DFT results

* chalcopyrite LiInSe2 (I-42d): DFT (r2SCAN) calculated electronic band gap 2.1 eV; vs measured: LiInSe2 (Pna21): band gap 2.86 eV
* Cd₄HgSe₅ (I-4, tetragonal): DFT-PBEsol calculated electronic band gap 0.2 eV
* Pd₂S₃ (R-3m, rhombohedral), at 4.5 gigapascals: rev-vdW-DF2 calculated electronic band gap 0.0 eV
* Se₂S (P2₁, monoclinic), at 4 gigapascals: DD-r2SCANH calculated electronic band gap 1.8 eV
* Hf₃ZrSb₂As₂ (P-3m1, trigonal), (10-10) plane strained biaxially by +3%, remaining dimensions unchanged: DFT-PBEsol calculated electronic band gap 0.0 eV
* Sc₃Ir₂Hg₃ (P-62m, hexagonal), at the lattice parameters of Sc₃Ir₂Ag₃: r2SCAN+SOC calculated electronic band gap 0.0 eV
* Ga₂Al₃N₅ (C2/m, monoclinic): evGW0@r2SCAN calculated electronic band gap 4.3 eV; vs measured: Ga2Al3N5 (alloy, P63mc): band gap 5.0 eV (film, 10 K, band-edge photoluminescence peak)
* Au4AgSb (C2/m): DFT (r2SCAN) calculated electronic band gap 0.0 eV
* Zr₂Cr₂CN₃ (Imm2, orthorhombic), at the lattice parameters of Zr₂Mo₂CN₃: r2SCAN-L calculated electronic band gap 0.0 eV
* ZrPd₂Sb (P6₃/mmc, hexagonal): hybrid DFT (HSE06) calculated electronic band gap 0.0 eV
* Sn₄Zn₂S₃Se₃ (C2/m, monoclinic), at 4.5 gigapascals: DFT (r2SCAN) calculated electronic band gap 0.0 eV
* Mo2Ru3 (P3m1), at 12 GPa: LDA (VWN) calculated electronic band gap 0.0 eV